Sc2TiAl6 (I41/amd) by DFT (r2SCAN) (remark: the magnetic order is undecided) → maximum on-site magnetic moment 0.51 Bohr magnetons, magnetisation μ0M 0.00 T, abs(P(EF)) 0.00 %, magnetic energy difference ΔE = E_other − EFM (lowest-energy other order) -3 meV per magnetic atom
orthorhombic perovskite CaCrO3 by r2SCAN+U → maximum on-site magnetic moment 1.63 Bohr magnetons, magnetisation μ0M 0.00 T, magnetic energy difference ΔE = E_other − EFM (lowest-energy other order) -16 meV per magnetic atom; vs expt.: ordered moment 1.09 μB (orthorhombic perovskite, for Cr)
Zr2Se (P4/nmm) by r2SCAN+rVV10 (remark: the magnetic order is undecided) → maximum on-site magnetic moment 0.24 Bohr magnetons, magnetisation μ0M 0.07 T, abs(P(EF)) 38 %, magnetic energy difference ΔE = E_other − EFM (lowest-energy other order) 0.0 meV per magnetic atom
Rh2ZnTe (No. 139) by DFT (r2SCAN) → maximum on-site magnetic moment 0.34 Bohr magnetons, magnetisation μ0M 0.14 T, abs(P(EF)) 15 %, magnetic energy difference ΔE = E_other − EFM (lowest-energy other order) 9 meV per magnetic atom
SrLaCrO4 (I4mm) by r2SCAN+U → maximum on-site magnetic moment 2.32 Bohr magnetons, magnetisation μ0M 0.00 T, magnetic energy difference ΔE = E_other − EFM (lowest-energy other order) -86 meV per magnetic atom; vs expt.: SrLaCrO4 (tetragonal K2NiF4-type layered perovskite, I4/mmm): ordered moment 2.25 μB (single crystal, for Cr, 4 K, single-crystal neutron diffraction)
NaCa6O6(O2) (No. 14) by r2SCAN+U (remark: the magnetic order is undecided) → maximum on-site magnetic moment 0.38 Bohr magnetons, magnetisation μ0M 0.06 T, magnetic energy difference ΔE = E_other − EFM (lowest-energy other order) 0.0 meV per magnetic atom
Pb4Rh6O19 (No. 197) by DFT (r2SCAN) (remark: the magnetic order is undecided) → maximum on-site magnetic moment 0.56 Bohr magnetons, magnetisation μ0M 0.00 T, abs(P(EF)) 0.00 %, magnetic energy difference ΔE = E_other − EFM (lowest-energy other order) -4 meV per magnetic atom
Rb2CoAs2O7 (P-421m) by r2SCAN+U → maximum on-site magnetic moment 2.53 Bohr magnetons, magnetisation μ0M 0.00 T, magnetic energy difference ΔE = E_other − EFM (lowest-energy other order) -5 meV per magnetic atom